TiNbSi2(100) slab (space group #71), film thickness 7.2 Å by DFT-PBE => DOS near EF (about ±0.2 eV) 0.694 states/eV per atom
Cs2Rb (space group Fmmm), (010) surface, 7.5 Å film by DFT-PBE (remark: doubtful) => DOS near EF (about ±0.2 eV) 1.030 states/eV per atom
Na5MgAg2O4 (space group #5), distant pair by DFT-PBEsol (remark: doubtful: the reference from which the result counts may be unsound) => E_int of the pair (< 0 for attraction) 0.154 eV
Cd4SSeTe2(11-20) slab (space group #160), film thickness 11.0 Å by PET-OMat-S (machine-learned potential) => surface energy σ 0.18 J m⁻²
GaAl2P3 (space group Imm2), (100) surface, 3.9 Å film by HSE06@PBE => EA 3.40 eV
In5GaAs6(010) slab (space group #8), film thickness 19.5 Å by DFT-PBE => EA 4.52 eV
monoclinic hafnium(IV) oxide (space group #14) by DFT-PBE => a 5.164 Å, b 5.208 Å, length of lattice vector c 5.346 Å [measured: a = 5.116, b = 5.172, c = 5.295 Å (on the paper's own axes)]
AlIn2Ga2P5 (space group #119) by r²SCAN+rVV10 => formation enthalpy -0.47 eV per atom
MgSn2GeO4 (space group #6), 2D sheet, 2-layer stack by DFT (LDA) => average electron effective mass 0.46 mₑ
CdGeI4 (space group #6) by PBE+D3(BJ) => formation enthalpy -0.75 eV per atom
LiAlPI(11-20) slab (space group #160), film thickness 4.2 Å by DFT (LDA) (remark: doubtful: the cells may differ in a second way, such as a distortion that only some of them made, so their differences needn't come from the stated change) => surface energy σ -0.26 J m⁻²
Na3Li2ReO6 (space group #5) by DFT-PBE (remark: doubtful: it includes the strain energy of another functional's geometry) => alloy formation enthalpy from the C2/m parent compounds Na5ReO6 and Li5ReO6 25.99 meV atom⁻¹
MoReS2Te2 (space group #44), point defect Sb_Re, substitution level 1/4 by DFT-r2SCAN => DOS near EF (about ±0.4 eV) 0.394 states/eV per atom
Ni3Sn(100) slab (space group #59), film thickness 4.3 Å by DFT-r2SCAN (remark: doubtful: it includes the strain energy of another functional's geometry) => surface energy σ 1.56 J m⁻²
CoNi2Si6(100) slab (space group #71), film thickness 3.8 Å by DFT-PBEsol => surface energy σ 1.67 J m⁻²
Ba2Sr4PbSnO2 (space group #115) by SevenNet-0+D3(BJ) (machine-learned potential) => average volume per atom 29.2 Å³ per atom